When AuAg7InGa [Pm, No. 6] is calculated with DFT-PBEsol, the density of states N(E) averaged over approximately EF ± 0.2 eV is 0.272 states/eV per atom. When RuIrNiSi6 [I4mm, No. 107] is calculated with DFT-PBEsol, the density of states N(E) averaged over approximately EF ± 0.2 eV is 0.412 states/eV per atom. When C15 TaV2 is calculated with DFT-PBE, the density of states N(E) averaged over approximately EF ± 0.2 eV is 1.349 states/eV per atom, the shear modulus (VRH average) is 38.00 GPa, the Young's modulus E in the Hill approximation is 107.1 GPa, the elastic stiffness c11 is 257.9 GPa, the elastic stiffness c12 is 166.3 GPa and the elastic stiffness c44 is 33.53 GPa. As measured, it has a shear modulus of 47.8 GPa (10 K, resonant ultrasound spectroscopy). As measured, TaV2 (alloy, Im-3m) has a Young's modulus of 143.8 GPa (295 K, resonant ultrasound spectroscopy). We ran DFT-PBE on Sc2TaBiN4 [P-6m2, No. 187] (uniaxial strain ε = +1.5% along [1-100]) and found that its density of states N(E) averaged over approximately EF ± 0.2 eV is 0.267 states/eV per atom, its E_strain is 2.486 meV/atom and its uniaxial stress σ (positive in tension) is 4.489 GPa. When FeNi3B2 [Fmm2, No. 42] is calculated with DFT (LDA) (remark: not the ground state), the density of states N(E) averaged over approximately EF ± 0.2 eV is 0.799 states/eV per atom, the spin polarization near the Fermi level is -21.69 % and the highest spin magnetic moment among all atomic sites is 1.334 μ_B. When NbWCN [P3m1, No. 156] ((0001)-plane biaxial strain: +2.25%) is calculated with DFT-r2SCAN, the density of states N(E) averaged over approximately EF ± 0.2 eV is 0.132 states/eV per atom. We ran DFT-PBE on WNiSi4 [R-3m, No. 166] (P = 2.5 GPa) (remark: doubtful) and found that its density of states N(E) averaged over approximately EF ± 0.2 eV is 0.195 states/eV per atom. When ZrTi2VSi4 [Pmm2, No. 25] (P = 8 GPa) is calculated with DFT-PBEsol, the density of states N(E) averaged over approximately EF ± 0.2 eV is 0.555 states/eV per atom.